Computed values

Formula, Space group, Case, Theory, Remark, Result, measured
strontium lanthanum silver selenide SrLaAgSe3, #63, -, HSE06 hybrid DFT, -, theoretical widest band gap in the vicinity of the Fermi level 2.311 eV; theoretical E_LUMO − E_HOMO 2.311 eV, -
L10 FePt, #123, -, DFT (PBEsol), -, lattice parameter along the a axis 2.684 Å; cell length c 3.717 Å; mass density 15.56 g/cm³; average nearest-neighbor distance ⟨d_NN⟩ 2.656 Å; mean separation ⟨d⟩ between platinum and its 12 closest neighbors 2.665 Å, "a = 2.722, c = 3.7 Å (diffraction); FePt (tetraferroplatinum, tetragonal, P4/mmm): density = 15.16 g/cm³"
intermetallic AuAl, #63, -, r2SCAN meta-GGA, -, "near-Fermi-level density of states (DOS, window half-width ≈ 0.4 eV) 0.237 states/eV per atom", -
scheelite-type BaWO4, -, "(001) surface, 9.4 Å film", DFT-LDA, -, IP 7.24 eV, -
Hf2Si, I4/mcm, "(100) surface, 6.5 Å film", r2SCAN meta-GGA, -, "near-Fermi-level density of states (DOS, window half-width ≈ 0.2 eV) 0.723 states/eV per atom", -
intermetallic NiAg11Sn4, #25, "indium-on-silver substitution (In_Ag) (site 1 of 7), 1 in 22", r2SCAN meta-GGA, -, substitution energy E_sub 0.27 eV, -
niobium sulfide NbS, #164, "fluorine-on-sulfur substitution (F_S), 1 in 18", r2SCAN meta-GGA, -, "near-Fermi-level density of states (DOS, window half-width ≈ 0.4 eV) 0.582 states/eV per atom", -
zirconium titanium indium selenide Zr3TiIn3Se8, #166, "neutral selenium on the zirconium site (Se_Zr), 30-atom cell, from the pure elements", r2SCAN meta-GGA, doubtful: it includes the strain energy of another functional's geometry, E_f 3.50 eV, -
intermetallic Ca2La3Sn3, #193, -, r2SCAN meta-GGA, -, lattice parameter along the a axis 9.460 Å; cell length c 6.933 Å, -
LaPtAlSi2, I4mm, "(100) surface, 10.9 Å film", r2SCAN meta-GGA, -, theoretical band gap 0.00 eV, -
intermetallic CoPt3Cu2, #25, "neutral cobalt vacancy (V_Co), 36-atom cell, from the pure elements", PET-OMat-S (machine-learned potential), -, E_f 0.93 eV, -
yttrium platinum silicide Y2PtSi, #38, "(010) surface, 7.9 Å film", r²SCAN+SOC, -, surface energy σ 1.42 J m-2, -
intermetallic PdGa, #198, "(001) surface, 9.8 Å film", HSE06 hybrid DFT, -, "near-Fermi-level density of states (DOS, window half-width ≈ 0.2 eV) 0.237 states/eV per atom", -
ullmannite-type IrSbSe, -, "(001) surface, 9.3 Å film", TASK, -, electron affinity 4.35 eV, -
CsO2Cl, Cmcm, "(100) surface, 12.9 Å film", HSE06 hybrid DFT, -, theoretical direct band gap 4.235 eV, -
tantalum molybdenum nitride TaMoN, #129, "chlorine-on-nitrogen substitution (Cl_N), 1 in 8", PET-MAD-S 1.6 (machine-learned potential), -, substitution energy E_sub 4.82 eV, -